Calculated properties

[GFN1-xTB (tight binding)] Si5C3 (space group Cm), -0.8% biaxial strain in the (001) plane (remark: doubtful: the gap is so narrow that the bands may be crossed or inverted): calculated direct band gap = 0.288 eV
[MACE-MPA-0 (machine-learned potential)] GdPd3 (space group Pm-3m), (110) biaxial strain, ε = +1.6%: strain energy per atom = 5.682 meV atom⁻¹, average in-plane stress (tensile positive) = 3.128 GPa
[optB88-vdW] Ga2PSb (space group P-4m2): elastic constant C44 = 42.23 GPa, Poisson's ratio (Voigt–Reuss–Hill average) = 0.233, empirical Vickers hardness estimate = 5.185 GPa, polycrystalline longitudinal sound velocity = 4.569 km s⁻¹, S-wave velocity of the polycrystalline material = 2.697 km s⁻¹, Θ_D (elastic) = 301.5 K
[EAM (force field)] Pt3Fe (space group C2/m) (remark: not the ground state): cell volume per atom = 13.9 Å³/atom [lab value: Pt3Fe (Pm-3m): volume = 14.42 Å³/atom (diffraction)]
[PBE+D3(BJ)] AlCl3 (space group C2/m), (001) biaxial strain, ε = -0.75%: strain energy per atom = 0.857 meV atom⁻¹, average in-plane stress (tensile positive) = -0.741 GPa
[HSE] WO3 (space group Pm-3m): calculated band gap = 1.64 eV [lab value: WO3 (monoclinic, P21/c): band gap = 2.8 eV]
[MACE-MPA-0+D3(BJ) (machine-learned potential)] cubic perovskite YAlO3: K_0 = 203 GPa [lab value: YAlO3 (GdFeO3-type perovskite, Pnma): bulk modulus = 192 GPa (isothermal, from high-pressure compression)]
[DFT-LDA] TaRuO4 (space group P2_1/c): net magnetic moment μ = 0.00 μB/atom
[GGA-PBEsol] CoZn (space group P-6m2), +2.25% equibiaxial strain in (0001), other strain components zero (remark: without LO-TO splitting): top zone-centre optical mode = 271 cm-1
[PET-MAD-S 1.6 (machine-learned potential)] Hf3TiO8 (space group P4/mmm), pressurized to 20 GPa: cell volume per atom = 9.7 Å³/atom
[PBEsol+D3(BJ)] Li6NCl3 (space group I4/m), lattice fixed to that of Li6NBr3: harmonic average of the effective mass of holes over crystal directions = 3.687 m_e
[rev-vdW-DF2] AlBN2 (space group P3m1), at 2 GPa: lattice parameter a = 2.778 Å, c = 13.95 Å, mass per unit volume = 3.516 g cm⁻³, average nearest-neighbor distance = 1.666 Å, minimum first-shell coordination distance d_min of Al = 1.801 Å, longest Al–neighbour distance in the first coordination sphere = 1.880 Å